Simulation summary

ZrSi2(001) slab in Cmcm, 9.2 Å slab by DFT-r2SCAN (remark: doubtful: it includes the strain energy of another functional's geometry) → surface formation energy 1.58 J m⁻²
AgAlO2(010) slab in Pna21, 3.4 Å slab by DFT-r2SCAN → EA 4.37 eV
SiC in Imm2 by PET-OMat-S (machine-learned potential) → volume per atom 11.4 Å^3/atom [experiment: SiC (R3m): volume 10.34 Å³/atom (diffraction)]
MoReS4, neutral vacant S site (VS) (next to 1 Mo and 2 Re) in a sheet, periodic cell with 36 atoms by DFT (LDA) (remark: doubtful) → vacuum work function 4.56 eV
ordered Cs0.25Rb0.75H in Pm-3m, neutral vacant H site (VH) (next to 2 Cs and 4 Rb), periodic cell with 32 atoms by PBE+D3(BJ) → net spin magnetization integrated over the cell 1 μB, highest spin magnetic moment among all atomic sites 0.120 μB
ordered Cd0.5Zn0.5S(11-20) slab in P3m1, 6.0 Å slab by DFT-PBE → EA 3.89 eV
Al3As2P in P3m1, Fe-on-Al substitution (FeAl) (next to 3 As and 1 P), 1/12 substitution by DFT-PBE (remark: doubtful: the moment doesn't fit the electron count, so bands are partly filled on this k-mesh) → net spin magnetization integrated over the cell 4.549 μB, highest spin magnetic moment among all atomic sites 3.279 μB
WS2 in P63/mmc, neutral vacant W site (VW), in the sulfur-rich limit, using a cell of 24 atoms by PBE+D3(BJ) → defect formation energy 3.56 eV
PdNi4(10-11) slab in R-3m, 4.5 Å slab by DFT-r2SCAN → D(E) averaged from about 0.2 eV below to about 0.2 eV above E_F 0.851 states/eV per atom, spin polarization near the Fermi level -64.70 %, highest spin magnetic moment among all atomic sites 1.051 μB
L21 Ni2MnSn(110) slab, 4.2 Å slab by DFT-r2SCAN (remark: doubtful: it includes the strain energy of another functional's geometry) → surface formation energy 1.29 J m⁻²
VGeSn(010) slab in Fdd2, 4.5 Å slab by DFT-r2SCAN → D(E) averaged from about 0.2 eV below to about 0.2 eV above E_F 0.655 states/eV per atom, spin polarization near the Fermi level 39.41 %, highest spin magnetic moment among all atomic sites 0.451 μB
InGaPSb in R3m by DFT-PBE → D(E) averaged from about 0.4 eV below to about 0.4 eV above E_F 0.157 states/eV per atom
mitrofanovite Pt3Te4 by DFT-PBE → calculated band gap 0.00 eV [experiment: band gap 0 eV (trigonal layered mitrofanovite, metallic, no gap)]
Ba2F2BrCl in P4mm, neutral vacant F site (VF), periodic cell with 24 atoms by DFT-PBE (remark: doubtful: a missing or small moment may come from starting with too little spin, or none) → net spin magnetization integrated over the cell 0.000 μB, highest spin magnetic moment among all atomic sites 0.000 μB
Ge11Si in P3m1 by DFT-r2SCAN (remark: doubtful: it includes the strain energy of another functional's geometry) → formation energy per atom 0.01 eV per atom
Cs3Sn2PbI9 in P-3m1 by SCAN → calculated band gap 0.77 eV